Simulation summary

monoclinic Ga2S3 in Cc, monoclinic | LAK | volume: 23 Å³/atom; vs experimental value: volume = 21.34 Å³/atom (294 K, diffraction)
In(OH)3 in R-3, rhombohedral | vdW-DF2 | volume: 10 Å³/atom